DFT results

Calculations on ZnGeN2 [R3m] (at 5 GPa) with PET-MAD-S 1.6 (machine-learned potential) yield an atomic volume of 11 Å³ per atom. Experimentally, ZnGeN2 (Pna21) at ambient pressure has a volume of 11.40 Å³/atom (diffraction).

With DFT-PBE, we obtain for La3RuAl2O9 [P4/mmm, tetragonal] an atomic volume of 12 Å³ per atom.

With DFT (LDA), we obtain for SnGeSb2Se5 [R3m] an atomic volume of 25 Å³ per atom.

With rVV10, we obtain for HgBiO2 [P4mm, tetragonal] (remark: doubtful: it relaxed to a cell whose proportions differ from the given one's by over 8%) an atomic volume of 19 Å³ per atom.